Calculated properties

## TiVO4 (space group Cmmm), (010) surface, 9.9 Å film
PBEsol results
work function: 5.3 eV

## rhombohedral Al₂SeS (space group R3m), nanosheet, 1L
r2SCAN+D4 results
electron affinity: 3.9 eV

## Li9Sb2As (space group Cmcm)
PBEsol results
density: 2.885 g/cm³
mean distance to the nearest neighbour: 2.606 Å
lattice constant a: 13.66 Å
lattice constant b: 7.901 Å
lattice constant c: 8.122 Å
mean distance from Sb to its 11 nearest neighbours: 2.849 Å

## Hg2SO4 (space group P2/c), neutral S vacancy, 28-atom cell
r2SCAN+D3(BJ) results
mean outward shift of the defect site's first shell of neighbours: -0.630 Å
largest shift of a host atom: 1.444 Å

## rhombohedral Sn₂Si₃C₄Ge (space group R3m)
MACE-MPA-0 (machine-learned potential) results
lowest optical phonon at the zone centre (negative if imaginary): 58.78 cm⁻¹

## tetragonal Zr₂HfCN₂(110) (space group I4mm), film 9.2 angstroms in thickness
PBE results
work function: 2.6 eV

## trigonal copper indium selenide (CuInSe₂) (space group P3m1), biaxially strained by +1% in the ordered crystal's own (0001) plane
PBEsol results
lattice constant a: 4.108 Å
lattice constant c: 6.681 Å

## monoclinic Co₄W₄B₂AsP (space group Pm)
PBEsol results
density of states within about 0.4 eV of the Fermi level: 0.634 states/eV per atom
energy of mixing from W2Co2BP and W2Co2BAs in the Pmn21 structure: 2.922 meV/atom

## InGaAlP3 (space group Cm)
PET-OMat-S (machine-learned potential) results
energy of formation: -0.4 eV per atom

## In2GaAl3N6 (space group Cm), neutral N vacancy (next to 3 Al and 1 In), 36-atom cell
PBEsol results
remark: doubtful
net spin moment of the cell: 0.182 μB
largest spin moment on one atom: 0.006 μB

## trigonal GaInSbAs(112̄0) (space group P3m1), film 6.4 angstroms in thickness
PBEsol results
ionization potential: 4.9 eV

## monoclinic VCsAs₂Te₇ (space group C2)
AM05 results
net moment: 0.2 μB per atom

## trigonal Nb₂Hf (space group P3̄m1)
PBEsol results
lattice constant a: 4.702 Å
lattice constant c: 5.844 Å

## rhombohedral Mg₂SSe(112̄0) (space group R3m), film 10.1 angstroms in thickness
PBE results
electron affinity: 3.5 eV

## face-centered cubic ruthenium metal(111), film 10.9 angstroms in thickness
WC+SOC results
density of states within about 0.2 eV of the Fermi level: 1.236 states/eV per atom

## orthorhombic LiC₆ (space group Cmmm), boron substituting for carbon, 1 out of 24
PBE results
substitution energy: -0.8 eV

## monoclinic GaAl₃In₄N₈ (space group Pm)
PBEsol results
remark: doubtful: it includes the strain energy of another functional's geometry
energy of mixing from InGaN2 and InAlN2 in the Pm structure: -3.193 meV/atom

## monoclinic NbTi₄Zr₃N₈ (space group Pm), sulfur substituting for nitrogen (site 3 of 8), doped with 6.25% sulfur
PBE results
density of states within about 0.4 eV of the Fermi level: 0.393 states/eV per atom

## trigonal MoSiC₂ (space group P3m1), nitrogen substituting for carbon (next to 4 Mo), 1 out of 16
LDA results
lattice constant a: 3.077 Å
lattice constant c: 10.91 Å
mean distance from the doped site to its 4 nearest neighbours: 1.955 Å
change in volume per atom: -0.324 %

## monoclinic BiSb₅Se₂Te₇ (space group Cm), nanosheet, number of layers: 2
r2SCAN+rVV10 results
remark: doubtful
electron affinity: 4.6 eV

## orthorhombic ScLa₃O₆ (space group Amm2), fluorine substituting for oxygen (next to 5 La, 2 O and 1 Sc), doped with 8.33% fluorine
r2SCAN results
net spin moment of the cell: 1 μB
largest spin moment on one atom: 0.161 μB

## rhombohedral AlGaIn₂O₆ (space group R3), tin substituting for gallium, 1 out of 4
PBEsol results
lattice constant a: 5.283 Å
lattice constant c: 13.85 Å
mean distance from the doped site to its 6 nearest neighbours: 2.118 Å
change in volume per atom: 2.493 %

## trigonal TiTa₂C₃ (space group P3̄m1), boron substituting for carbon (next to 3 Ta and 3 Ti), 1 out of 12
PBEsol results
lattice constant a: 3.119 Å
lattice constant c: 7.614 Å
mean distance from the doped site to its 6 nearest neighbours: 2.217 Å
change in volume per atom: 0.753 %

## AlB2N3 (space group Imm2)
PET-OMAD-S+D3(BJ) (machine-learned potential) results
volume: 7 Å³ per atom

## orthorhombic GeSiO₄(100) (space group Pmn2₁), film 5.6 angstroms in thickness
HSE06@PBE results
ionization potential: 9.4 eV

## rhombohedral CrTiC₂ (space group R3̄m)
PET-OMat-S (machine-learned potential) results
elastic constant C44: 186.0 GPa
Poisson's ratio (Hill average): 0.210
longitudinal speed of sound in a polycrystal: 9.053 km/s
transverse speed of sound in a polycrystal: 5.482 km/s
elastic Debye temperature: 858.0 K

## rhombohedral Sn₂ZnMgO₆ (space group R3), neutral oxygen-site vacancy (site 1 of 2), cell size N_atoms = 40
PBE results
mean outward shift of the defect site's first shell of neighbours: 0.041 Å
largest shift of a host atom: 0.252 Å

## rock salt rubidium bromide
SevenNet-l3i5+D3(BJ) (machine-learned potential) results
volume: 41 Å³ per atom
experimental value: volume = 40.65 Å³/atom (diffraction)

## orthorhombic FeZrHf₂Sc₃Te₂ (space group Amm2)
r2SCAN results
remark: doubtful: it includes the strain energy of another functional's geometry
energy of mixing from Sc3Zr3FeTe2 and Sc3Hf3FeTe2 in the Amm2 structure: -33.31 meV/atom

## trigonal In₃Ni₂(0001) (space group P3̄m1), film 10.7 angstroms in thickness
PBE results
work function: 4.1 eV

## 4H-germanium(0001) (space group P6₃/mmc), 6.7 Å layer with hydrogen surface passivation
HSEsol results
ionization potential: 5.0 eV

## tetragonal RuTiO₄ (space group P4̄2₁m)
r2SCAN results
energy of formation: -2.2 eV per atom